Simulation summary

r2SCAN meta-GGA run on C14 TiCr2 in P63/mmc finished: mean atomic volume = 13 Å3/atom [measured: volume = 14.05 Å³/atom (diffraction)]
r2SCAN meta-GGA run on BaPdIn in P2_13 finished: lattice parameter a = 7.226 Å, calculated density = 6.312 g cm⁻³, average nearest-neighbour interatomic distance = 2.834 Å, minimum interatomic distance = 2.635 Å
r2SCAN meta-GGA run on HfS2, N substituting for S in a sheet, 1 in 24 finished: lattice parameter a = 3.622 Å, vertical distance between the top and bottom atoms = 2.967 Å, ⟨d_NN⟩ (dopant site, 3-fold coordination) = 2.040 Å, relative variation of the area per atom = -1.484 %
BEEF-vdW run on AgCu3(11-20) surface in R-3m, film 6.6 angstroms in thickness (remark: doubtful) finished: electronic density of states near the Fermi level (within about 0.2 eV) = 0.257 states/eV per atom
HSE06 hybrid DFT run on KNaS in P4/nmm, neutral K-on-Na antisite defect (K(Na)), 24-atom simulation cell, with respect to the elemental phases (remark: doubtful: it includes the strain energy of another functional's geometry) finished: formation enthalpy = 0.6 eV
HSE06 hybrid DFT run on tin(IV) oxide (SnO2), In-for-Sn substitution (In(Sn)) in a sheet, 1 of 12 replaced finished: electron affinity χ = 8.6 eV
HISS run on Ca5Pd4Au in P4/mmm, (101) surface, 13.7 Å film (remark: doubtful: it includes the strain energy of another functional's geometry) finished: surface energy per unit area = 1.1 J/m²
HSE06 hybrid DFT run on Ag3SbF12 in P-1, neutral F vacancy (V(F)) (site 2 of 6), calculated in a cell of 32 atoms (remark: doubtful) finished: total spin moment m_s of the cell = 1 Bohr magnetons
MS-PBEl run on Mg7InSn2 in I4/mmm finished: electronic density of states near the Fermi level (within about 0.4 eV) = 0.267 states/eV per atom
r2SCAN meta-GGA run on Hf4ZrCo5 in P4/mmm, (110) surface, 4.4 Å film (remark: doubtful) finished: surface energy per unit area = 2.1 J/m²
DFT (PBEsol) run on LaPd2Ge in Pnma, Cu-for-Pd substitution (Cu(Pd)), 1 of 16 replaced finished: electronic density of states near the Fermi level (within about 0.4 eV) = 0.433 states/eV per atom
DFT (PBEsol) run on Sn3AsTe2 in C2/m finished: ΔE_f = -0.2 eV/atom
DFT (PBEsol) run on Mo3GeSi5 in Imm2 finished: frequency of the lowest Γ-point optical mode (negative values denote imaginary frequencies) = 168.6 1/cm
N12 run on CaCu2P2 in I4/mmm, neutral Ca vacancy, 25-atom cell finished: electronic density of states near the Fermi level (within about 0.4 eV) = 0.178 states/eV per atom
HSE06 hybrid DFT run on AuAg2In(100) surface in I-4m2, film 4.2 angstroms in thickness (remark: doubtful) finished: electronic density of states near the Fermi level (within about 0.2 eV) = 0.255 states/eV per atom
DFT-LDA run on Ca2AgGa3Ge4 in C222, Sn-for-Ga substitution (Sn(Ga)) (4-fold site), 1 of 9 replaced (remark: doubtful: it includes the strain energy of another functional's geometry) finished: energy of substitution = 0.5 eV
DFT (PBEsol) run on HfZrSbAs(11-20) surface in P-3m1, film 3.9 angstroms in thickness finished: E_vac − E_F = 4.6 eV
HSE06 hybrid DFT run on CrPtNi3(010) surface in C2/m, film 3.6 angstroms in thickness (remark: doubtful: it includes the strain energy of another functional's geometry) finished: surface energy per unit area = 2.3 J/m²
r2SCAN meta-GGA run on HfTi2Al4(101) surface in I4/mmm, film 8.3 angstroms in thickness finished: electronic density of states near the Fermi level (within about 0.2 eV) = 0.744 states/eV per atom
DFT (PBEsol) run on TiCo2P2 in P-3m1 finished: electronic density of states near the Fermi level (within about 0.4 eV) = 0.727 states/eV per atom
DFT (PBEsol) run on ScHfCoZn in P4mm finished: second-order elastic constant C12 = 84.58 GPa, second-order elastic constant C13 = 95.03 GPa, second-order elastic constant C33 = 155.9 GPa, second-order elastic constant C44 = 51.32 GPa, largest atomic spin magnetic moment = 0.391 Bohr magnetons, polycrystalline Poisson's ratio ν (Hill average) = 0.320
r2SCAN meta-GGA run on Cr5Te6Se2 in C2/m finished: electronic density of states near the Fermi level (within about 0.4 eV) = 0.323 states/eV per atom, spin polarization P close to the Fermi level = 52.96 %, largest atomic spin magnetic moment = 3.308 Bohr magnetons
r2SCAN+rVV10 run on Sr3BeN2O in P4/mmm finished: harmonic average of the effective mass of holes over crystal directions = 0.732 m0
SevenNet-l3i5 (machine-learned potential) run on IrSn in P-3m1, Co-for-Ir substitution (Co(Ir)), 1 of 18 replaced finished: energy of substitution = 0.4 eV
r2SCAN+D4 run on BaTlAs(11-20) surface in P3m1, film 4.6 angstroms in thickness finished: surface energy per unit area = 0.5 J/m²
r2SCAN meta-GGA run on In2AlBSb4 in Pmm2, Si substituting for B, 1 in 4 finished: lattice parameter a = 4.399 Å, unit-cell parameter b = 8.673 Å, unit-cell parameter c = 6.208 Å, ⟨d_NN⟩ (dopant site, 4-fold coordination) = 2.690 Å, volume change per atom = 2.191 %
DFT (PBEsol) run on AlZnPS in R3m, B-on-Zn substitution, 1 in 16 (remark: doubtful) finished: energy of substitution = 3.1 eV
HISS run on Pb2SnSe3(010) surface in Cmmm, film 9.1 angstroms in thickness finished: calculated band gap = 0.8 eV [measured: Pb2SnSe3 (alloy, Fm-3m): band gap = 0.1 eV (film, doped, 2 K, infrared Landau-level magneto-spectroscopy)]
r2SCAN meta-GGA run on RbMgMnCl6 in C2 (remark: doubtful) finished: conduction-band effective mass = 5.40 m0
SOGGA run on gamma-cupric molybdate in P-1 finished: largest atomic spin magnetic moment = 0.561 Bohr magnetons
PET-OMAD-S (machine-learned potential) run on Y7Pt3 in P6_3mc, neutral C interstitial (C(i)), Pt-rich environment, 40 atoms per supercell finished: formation enthalpy = -0.1 eV
HSE06 hybrid DFT run on La10Ge3As3 in P31m, neutral H interstitial (H(i)), 48-atom simulation cell, with respect to the elemental phases (remark: doubtful: it includes the strain energy of another functional's geometry) finished: formation enthalpy = -1.1 eV